Computed values

Calculations on a Rb substitutional on Cs in Cs2ZrBr5I [I4mm, tetragonal] (1 of 8 replaced) with MACE-MPA-0 (machine-learned potential) yield a substitution energy E_sub of 0.25 eV.
Calculations on a neutral Sr-site vacancy (8-fold site) in Sr4HfO6 [R-3c, rhombohedral] (44-atom cell, chemical potentials of the pure elements) with r2SCAN yield an E_f of 8.80 eV.
With r2SCAN, we obtain for Au substituting for Ag in Ca4MgAg [P4/mmm] (1 in 4) a lattice parameter along the a axis of 3.774 Å, a unit cell dimension c of 13.79 Å, an avg. dopant–NN distance (8 neighbors) of 3.162 Å and a volume change per atom of -0.726 %.
With r2SCAN, we obtain for an Ag substitutional on Nb in cubic Laves phase NbCr2 (1 of 8 replaced) a density of states within about 0.4 eV of the Fermi energy of 0.848 states/eV per atom.
Calculations on In8Sn [I4/mmm] with PET-OMAD-S (machine-learned potential) (remark: doubtful: it relaxed to a cell whose proportions differ from the given one's by over 8%; without LO-TO splitting) yield a highest optical phonon frequency at Γ of 98 cm⁻¹.
With revTPSS, we obtain for YScVAsO8 [I-4m2, tetragonal] a hole effective mass (harmonic mean over directions) of 3.580 mₑ and a formation energy referenced to the I-4m2 phases of Y2VAsO8 and Sc2VAsO8 of 27.71 meV/atom.
With r2SCAN+D3(BJ), we obtain for the (11-20) surface of ZrPd2O6 [P-31m] (10.2 Å film) a theoretical electronic band gap of 0.49 eV.
With PBEsol, we obtain for the (001) surface of CaIrIn4 [Pmma] (14.9 Å film) an E_surf of 0.95 J/m^2.
With OFR2, we obtain for neutral O in an interstitial position in TiMo3S8 [Pmm2, orthorhombic] (24-atom host supercell) a density of states within about 0.4 eV of the Fermi energy of 0.235 states/eV per atom.
Calculations on the (100) Rh3GeBi2 surface [Cmc21, orthorhombic] (11.6-Å-thick slab) with r2SCAN+D3(BJ) yield an E_surf of 1.09 J/m^2.
Calculations on a neutral native Sn interstitial in HfSn3S7Se [R3m, rhombohedral] (24-atom cell, chemical potentials of the pure elements) with PBEsol yield an E_f of -0.63 eV.
With PET-OMat-S (machine-learned potential), we obtain for In substituting for Mg (site 1 of 3) in CaMg5As4 [P-3m1] (1 in 35) a substitution energy E_sub of 1.38 eV.
With PBEsol, we obtain for the (100) surface of Cs2TcBr4I2 [I4/mmm] (3.9 Å film) an E_surf of 0.13 J/m^2.
With HSE06, we obtain for a Pt substitutional on Lu in lutetium orthovanadate [C2/c, monoclinic] (1 of 4 replaced) a theoretical width of the largest electronic gap close to E_F of 2.074 eV, a theoretical gap between the highest occupied and lowest unoccupied levels of 2.074 eV, a net spin magnetization integrated over the cell of 1 Bohr magnetons and a maximum atom-resolved spin moment of 0.553 Bohr magnetons. In the lab, LuVO4 (I41/amd) shows an optical gap of 3.76 eV (at an unstated temperature, by optical absorption, on a single crystal).
With SevenNet-0+D3(BJ) (machine-learned potential), we obtain for the (001) YAgSe2 surface [P-421m, tetragonal] (8.6-Å-thick slab) an E_surf of 0.65 J/m^2.
Calculations on a neutral Al antisite on the As site (next to 1 Al and 3 In) in In3GaAl2As6 [Cm, monoclinic] (36-atom host supercell) with HISS (remark: doubtful: the moment doesn't fit the electron count, so bands are partly filled on this k-mesh) yield a theoretical width of the largest electronic gap close to E_F of 0.534 eV, a theoretical gap between the highest occupied and lowest unoccupied levels of 0.000 eV, a net spin magnetization integrated over the cell of 0.500 Bohr magnetons and a maximum atom-resolved spin moment of 0.105 Bohr magnetons.
Calculations on W substituting for Cr in CrN [I4/m] (1 in 12) with r2SCAN yield a density of states within about 0.4 eV of the Fermi energy of 0.680 states/eV per atom.
Calculations on a free-standing 2D crystal of PtTa2S4Se2 with LDA yield a density of states within about 0.4 eV of the Fermi energy of 0.145 states/eV per atom.
With HSE06, we obtain for a Cd substitutional on Al (next to 2 Ag and 10 Al) in Ag5Al6 [C2/m, monoclinic] (1 of 18 replaced) (remark: doubtful: it includes the strain energy of another functional's geometry) a substitution energy E_sub of 0.57 eV.
With HSE06, we obtain for Ag12AlSn3 [P4/mmm, tetragonal] a heat of formation of -0.01 eV atom⁻¹.
Calculations on a Si substitutional on O in cubic perovskite barium zirconate (8.33% Si doping) with evGW@r2SCAN yield a theoretical gap between the highest occupied and lowest unoccupied levels of 1.892 eV.
Calculations on a neutral Ta vacancy (next to 7 Ta and 7 W) in Ta7W5 [Cmmm] (24-atom cell, W-rich) with r2SCAN yield an E_f of 4.15 eV.
With HSE06, we obtain for the (101) surface of BaIr2B2 [I4/mmm] (11.1 Å film) a density of states within about 0.2 eV of the Fermi energy of 0.324 states/eV per atom.
Calculations on the (0001) ScFe6Ge4 surface [R-3m, rhombohedral] (13.1-Å-thick slab) with PBEsol+DMFT (remark: not the ground state) yield a maximum long-time d-shell magnetic moment in the paramagnetic phase of 1.919 Bohr magnetons, a max. d-shell μ_inst of 2.428 Bohr magnetons and a quasiparticle mass enhancement of 4.077.